Simulation summary

Within hybrid DFT (HSE06), a neutral In vacancy in Cu2InAlO4 (C2/m) (32-atom cell) is found to have a computed widest gap near the Fermi level of 1.236 eV, a computed gap between filled and empty levels of 0.000 eV, a net spin moment of the cell of 3 μB and a largest spin moment on one atom of 0.448 μB.
Within DFT-PBEsol, substitutional antimony on the tin site (SbSn) in Mn3GeSn2 (P6/mmm) (sublattice concentration 1/12) is found to have a substitution energy of -0.01 eV.
Neutral interstitial oxygen (O_i) in ScHf6N8 (Fm-3m) (supercell of 30 atoms) was studied in DFT-PBEsol, where its density of states within about 0.4 eV of the Fermi level equals 0.145 states/eV per atom.
Within DFT-PBEsol, a neutral Cs vacancy in Cs2NaBiCl6 (Fm-3m) (30-atom cell) is found to have a computed widest gap near the Fermi level of 3.586 eV and a computed gap between filled and empty levels of 0.000 eV. Experiment gives undoped Cs2NaBiCl6 (Fm-3m) an optical gap of 3.1 eV (powder, diffuse reflectance).
Within vdW-DF-C09, ZrIr2In (I4/mmm) is found to have a density of states within about 0.2 eV of the Fermi level of 0.251 states/eV per atom and a mean Fermi velocity of 8.076 10⁵ m/s.
A neutral Au vacancy (site 2 of 3) in HfAu5 (C2/m) (36-atom cell, Au-rich) was studied in PET-MAD-S 1.6 (machine-learned potential), where its defect formation energy equals 0.93 eV.
LiBa3SrB3N6 (R-3m) was studied in DFT (LDA) (remark: doubtful: it includes the strain energy of another functional's geometry), where its energy of formation equals -1.42 eV/atom.
A neutral Cr vacancy in Hf2TiCrN4 (I-4m2) (32-atom cell) was studied in DFT (r2SCAN) (remark: doubtful), where its density of states within about 0.4 eV of the Fermi level equals 0.309 states/eV per atom, its net spin moment of the cell equals 8.95 μB and its largest spin moment on one atom equals 2.801 μB.
Within DFT (r2SCAN), ordered Zr1.5Ti0.5MoN3 (C2/m) is found to have a shortest distance between two atoms of 2.122 Å.
Within hybrid DFT (HSE06), a neutral oxygen vacancy defect (VO) (site 1 of 3) in CaPbHf2O6 (Imm2) (supercell of 40 atoms) is found to have a computed widest gap near the Fermi level of 2.288 eV and a computed gap between filled and empty levels of 1.818 eV.
A neutral silicon vacancy defect (VSi) in ordered Ge0.875Si0.125 (Pm) (32-atom simulation cell, Si-rich chemical potentials) was studied in DFT (r2SCAN), where its defect formation energy equals 2.81 eV.
Mg2Hg2SeTe3 (Pm) was studied in DFT-PBEsol, where its hole mass (harmonic mean over directions) equals 0.353 m_e, its shear modulus (Hill average) equals 12.34 GPa, its Young's modulus (Hill average) equals 33.60 GPa, its highest zone-centre vibration of the computed cell equals 259.6 cm⁻¹, its Poisson's ratio (Hill average) equals 0.361 and its longitudinal speed of sound in a polycrystal equals 3.110 km/s.
BaIrAs2 (Cmcm) was studied in hybrid DFT (HSE06), where its computed band gap equals 0.00 eV.
TiNi5 (F-43m) was studied in DFT-PBEsol, where its highest zone-centre vibration of the computed cell equals 464.3 cm⁻¹, its Poisson's ratio (Hill average) equals 0.286, its longitudinal speed of sound in a polycrystal equals 6.577 km/s, its transverse speed of sound in a polycrystal equals 3.602 km/s and its elastic Debye temperature equals 532.6 K.
Within DFT (r2SCAN), the (11-20) SrAg2Zn surface (R3m) (film 9.1 angstroms in thickness) is found to have a mean distance to the nearest neighbour of 2.800 Å, a distance between the film's outermost nuclei of 6.770 Å and a shortest distance between two atoms of 2.609 Å.
A neutral zinc vacancy defect (VZn) in K2ZnTe2 (C2/c) (supercell of 30 atoms) was studied in DFT (r2SCAN), where its net spin moment of the cell equals 2 μB and its largest spin moment on one atom equals 0.289 μB.
the (10-10) ZrCoC surface (P-62m) (film 10.3 angstroms in thickness) was studied in DFT (r2SCAN), where its density of states within about 0.2 eV of the Fermi level equals 0.206 states/eV per atom, its spin polarisation near the Fermi level equals 5.48 % and its largest spin moment on one atom equals 1.578 μB.
Substitutional titanium on the hafnium site (TiHf) (15-fold site) in Hf5AlSn2 (C2/c) (sublattice concentration 1/20) was studied in PET-OMat-S (machine-learned potential), where its substitution energy equals 0.19 eV.
A two-dimensional crystal of Sc2S3 (P-3m1) (1L) was studied in rMS-RPBEl, where its ionization energy equals 7.10 eV.
Within MACE-MPA-0 (machine-learned potential), the (100) Ni4Zn3Ge surface (I4/mmm) (film 9.6 angstroms in thickness) is found to have a surface energy of 1.31 J/m2.
Within DFT (r2SCAN), a neutral nickel vacancy defect (VNi) (next to 2 Fe, 6 Ni and 4 Pt) in FePt4Ni3 (P4mm) (supercell of 32 atoms) is found to have a mean outward shift of the defect site's first shell of neighbours of -0.025 Å and a largest shift of a host atom of 0.128 Å.
the (010) CrRh5 surface (Cmmm) (film 5.6 angstroms in thickness) was studied in DFT (r2SCAN), where its mean distance to the nearest neighbour equals 2.602 Å, its distance between the film's outermost nuclei equals 3.572 Å and its shortest distance between two atoms equals 2.602 Å.
the (001) Ba2CuP2O8 surface (C2/m) (film 6.6 angstroms in thickness) was studied in SevenNet-0 (machine-learned potential) (remark: not the ground state), where its surface energy equals 0.30 J/m2.
Within PBEsol+DMFT, substitutional rhenium on the iron site (ReFe) in L12 Fe3Ge (16.7% Re doping) is found to have a largest lasting moment of a d shell in the paramagnet of 1.762 μB and a largest instantaneous moment of a d shell of 2.300 μB.